How well do first-principles methods describe NdB4 (P4/mbm)?

### Formation energy
| source | value | notes |
|---|---|---|
| DFT (r2SCAN) | -0.63 eV/atom | calculated |
| PBE0 | -0.621 eV/atom | calculated |
| BEEF-vdW | -0.566 eV/atom | calculated |
| PBE+D3 | -0.596 eV/atom | calculated |
| rVV10 | -0.531 eV/atom | calculated |
| PET-OMat (a learned potential that was trained on PBE), at its own relaxed structure and not DFT's | -0.552 eV/atom | calculated |
| MS2 | -0.584 eV/atom | calculated |
| DFT (PBE) | -0.558 eV/atom | calculated |
| DFT (PBEsol) | -0.592 eV/atom | calculated |
| DFT-LDA | -0.588 eV/atom | calculated |
| hybrid DFT (HSE06) | -0.617 eV/atom | calculated |
| r²SCAN0 | -0.666 eV/atom | calculated |
| LAK | -0.582 eV/atom | calculated |
| rev-vdW-DF2 | -0.593 eV/atom | calculated |
| expt. | -266 kJ/mol, or -0.552 eV per atom | formation enthalpy, give or take 0.016, at 298 K |

### Lattice constant a
| source | value | notes |
|---|---|---|
| PBE+D3 | 7.182 Å | calculated |
| DFT-LDA | 7.139 Å | calculated |
| DFT (PBE) | 7.233 Å | calculated |
| SCAN | 7.21 Å | calculated |
| HSEsol | 7.182 Å | calculated |
| r²SCAN+D3 | 7.213 Å | calculated |
| BEEF-vdW | 7.237 Å | calculated |
| RPBE | 7.281 Å | calculated |
| hybrid DFT (HSE06) | 7.213 Å | calculated |
| PBE0 | 7.212 Å | calculated |
| DFT (r2SCAN) | 7.239 Å | calculated |
| DFT (PBEsol) | 7.19 Å | calculated |
| r²SCANh | 7.23 Å | calculated |
| vdW-DF-cx | 7.221 Å | calculated |
| expt. | 7.217 Å | tetragonal |
| expt. | 7.22 Å | 295 K, powder XRD |
| expt. | 7.219 Å | tetragonal |

### Density
| source | value | notes |
|---|---|---|
| DFT (PBE) | 5.77 g/cm³ | calculated |
| r²SCAN+rVV10 | 5.79 g/cm³ | calculated |
| DFT (r2SCAN) | 5.77 g/cm³ | calculated |
| expt. | 5.83 g/cm³ | tetragonal |
| expt. | 5.82 g/cm³ | X-ray lattice parameters |